{"formula": "ordered NaMg0.5Cd0.5", "sg": "P63/mmc, No. 194", "case": "+1.5% uniaxial strain along [1-100]", "xc": "PBE", "density of states N(E) averaged over approximately E_F ± 0.2 eV [states/eV per atom]": 0.500, "energy relative to the unstrained structure [meV/atom]": 0.990, "uniaxial stress σ (positive in tension) [GPa]": 0.347}
{"formula": "ditungsten carbide (W2C)", "sg": "P-31m, No. 162", "case": "+3% biaxial strain in the (0001) plane, other dimensions held", "xc": "r²SCAN", "density of states N(E) averaged over approximately E_F ± 0.2 eV [states/eV per atom]": 0.604, "energy relative to the unstrained structure [meV/atom]": 49.91, "average in-plane stress (tensile positive) [GPa]": 19.76}
{"formula": "CaCu5-type LaCu5", "sg": "P6/mmm", "xc": "LDA", "density of states N(E) averaged over approximately E_F ± 0.2 eV [states/eV per atom]": 0.681}
{"formula": "SbGaSe2Te", "sg": "Pm, No. 6", "case": "+1.5% uniaxial strain along [100]", "xc": "LDA", "density of states N(E) averaged over approximately E_F ± 0.2 eV [states/eV per atom]": 0.309}
{"formula": "nickel (Ni)", "xc": "LDA (VWN)", "density of states N(E) averaged over approximately E_F ± 0.2 eV [states/eV per atom]": 1.776, "mean Fermi speed [10⁵ m/s]": 2.713, "spin polarization P close to the Fermi level [%]": -79.83, "largest local magnetic moment (spin contribution) [Bohr magnetons]": 0.646, "experimental value": "ordered moment 0.6 μB (fcc, for Ni, 0 K, neutron diffraction)"}
{"formula": "niobium phosphide (NbP)", "sg": "P-6m2, No. 187", "xc": "AM05", "density of states N(E) averaged over approximately E_F ± 0.2 eV [states/eV per atom]": 0.254, "mean Fermi speed [10⁵ m/s]": 3.207, "direction-averaged Drude plasma frequency [eV]": 2.298, "c-axis unscreened plasma energy [eV]": 2.771, "direction-averaged resistivity scaling figure of merit (ρ_0λ) [10⁻¹⁶ Ω m²]": 38.55, "product of resistivity and electron mean free path in the ab plane [10⁻¹⁶ Ω m²]": 44.44}
{"formula": "SbGaB2N4", "sg": "Amm2, No. 38", "xc": "PBEsol", "density of states N(E) averaged over approximately E_F ± 0.2 eV [states/eV per atom]": 0.108}
{"formula": "MnRuCo2Si2", "sg": "P-3m1", "xc": "PBEsol", "density of states N(E) averaged over approximately E_F ± 0.2 eV [states/eV per atom]": 0.429, "spin polarization P close to the Fermi level [%]": 76.77, "largest local magnetic moment (spin contribution) [Bohr magnetons]": 3.025}
{"formula": "Al6TaTi", "sg": "C2/m, No. 12", "case": "-1% biaxial strain in the (001) plane", "xc": "PBEsol", "density of states N(E) averaged over approximately E_F ± 0.2 eV [states/eV per atom]": 0.315, "energy relative to the unstrained structure [meV/atom]": 2.663, "average in-plane stress (tensile positive) [GPa]": -2.707}
{"formula": "copper gallium sulfide (CuGaS2)", "sg": "P3m1, No. 156", "case": "-2% biaxial strain in the (0001) plane", "xc": "PBEsol", "remark": "doubtful", "density of states N(E) averaged over approximately E_F ± 0.2 eV [states/eV per atom]": 0.088, "average in-plane stress (tensile positive) [GPa]": -3.257}
{"formula": "Fe2HfC", "sg": "Fm-3m, No. 225", "xc": "PBEsol", "remark": "doubtful", "density of states N(E) averaged over approximately E_F ± 0.2 eV [states/eV per atom]": 0.087}
{"formula": "B20 manganese monosilicide", "sg": "P213, No. 198", "xc": "PBE", "density of states N(E) averaged over approximately E_F ± 0.2 eV [states/eV per atom]": 0.596, "spin polarization P close to the Fermi level [%]": -50.92, "largest local magnetic moment (spin contribution) [Bohr magnetons]": 1.041, "experimental value": "ordered moment 0.4 μB (cubic B20, for Mn, 0 K)"}
{"formula": "Si2CGe", "sg": "P-4m2, No. 115", "case": "+2% uniaxial strain along [110]", "xc": "PBEsol", "remark": "doubtful", "density of states N(E) averaged over approximately E_F ± 0.2 eV [states/eV per atom]": 0.098}
{"formula": "TaWTiC3", "sg": "P3m1, No. 156", "xc": "LDA", "density of states N(E) averaged over approximately E_F ± 0.2 eV [states/eV per atom]": 0.345}
{"formula": "NbZrPb2O6", "sg": "P4/mmm, No. 123", "xc": "PBE", "density of states N(E) averaged over approximately E_F ± 0.2 eV [states/eV per atom]": 0.362}
{"formula": "Ge2SbGaTe5", "sg": "P3m1, No. 156", "xc": "optB86b-vdW", "density of states N(E) averaged over approximately E_F ± 0.2 eV [states/eV per atom]": 0.341}
{"formula": "Sn2MnBa", "sg": "I4/mmm, No. 139", "xc": "PBEsol", "density of states N(E) averaged over approximately E_F ± 0.2 eV [states/eV per atom]": 0.827, "largest local magnetic moment (spin contribution) [Bohr magnetons]": 3.354}
{"formula": "NbTiO4", "sg": "P-4m2, No. 115", "xc": "r2SCAN+rVV10", "density of states N(E) averaged over approximately E_F ± 0.2 eV [states/eV per atom]": 0.595, "spin polarization P close to the Fermi level [%]": 97.93, "largest local magnetic moment (spin contribution) [Bohr magnetons]": 0.526}
{"formula": "Hg2AsI", "sg": "R3m, No. 160", "case": "+0.8% biaxial strain in the (0001) plane", "xc": "PBE", "density of states N(E) averaged over approximately E_F ± 0.2 eV [states/eV per atom]": 0.081, "energy relative to the unstrained structure [meV/atom]": 1.022, "average in-plane stress (tensile positive) [GPa]": 0.545}
{"formula": "Ni3Au3Sn2", "sg": "R-3m", "case": "+3% biaxial strain in the (10-10) plane", "xc": "r²SCAN", "density of states N(E) averaged over approximately E_F ± 0.2 eV [states/eV per atom]": 0.435, "energy relative to the unstrained structure [meV/atom]": 6.381, "average in-plane stress (tensile positive) [GPa]": 2.745}
{"formula": "Ni3Fe2Mn", "sg": "P4/mmm, No. 123", "case": "+1% biaxial strain in the (001) plane, other dimensions held", "xc": "PBEsol", "density of states N(E) averaged over approximately E_F ± 0.2 eV [states/eV per atom]": 1.017, "spin polarization P close to the Fermi level [%]": 22.62, "largest local magnetic moment (spin contribution) [Bohr magnetons]": 2.543, "energy relative to the unstrained structure [meV/atom]": 2.774, "average in-plane stress (tensile positive) [GPa]": 4.311}
{"formula": "ordered ReS1.5Se0.5", "sg": "P3m1, No. 156", "xc": "PBEsol", "density of states N(E) averaged over approximately E_F ± 0.2 eV [states/eV per atom]": 0.770}
{"formula": "CuO", "sg": "P63mc", "xc": "r²SCAN", "density of states N(E) averaged over approximately E_F ± 0.2 eV [states/eV per atom]": 1.126, "mean Fermi speed [10⁵ m/s]": 2.300}
{"formula": "Ta3GeSn2", "sg": "P3m1, No. 156", "xc": "PBEsol", "density of states N(E) averaged over approximately E_F ± 0.2 eV [states/eV per atom]": 0.756}